crystal; space group; system; theory; remark; result; expt.
(010)-oriented SSe₃Zn₄ surface; Cm; film 7.9 angstroms in thickness; r2SCAN+D4+SOC; doubtful: it includes the strain energy of another functional's geometry; γ_surf 0.5 J/m²; -
(001)-oriented Mn₃P surface; Cmcm; film 3.4 angstroms in thickness; HSE06 hybrid DFT; not the ground state; computed electronic band gap 0.0 eV; bulk Mn3P (I-4): band gap = 0 eV (a metal, no gap)
Co₆FeNi₂; -; slab cut parallel to the (001) plane, about 10 Å thick, orientation given in the ordered crystal's axes, with platinum in place of the outermost cobalt; r2SCAN meta-GGA; -; total magnetic moment per atom 1.4 μB/atom; -
orthorhombic vanadia; Pmmn; Cu_V center, 1 in every 8 substituted; PBEsol+DMFT; -; "largest long-lived d-shell local moment in the paramagnetic state 1.499 μ_B; highest instantaneous on-site magnetic moment of the d electrons 1.620 μ_B"; -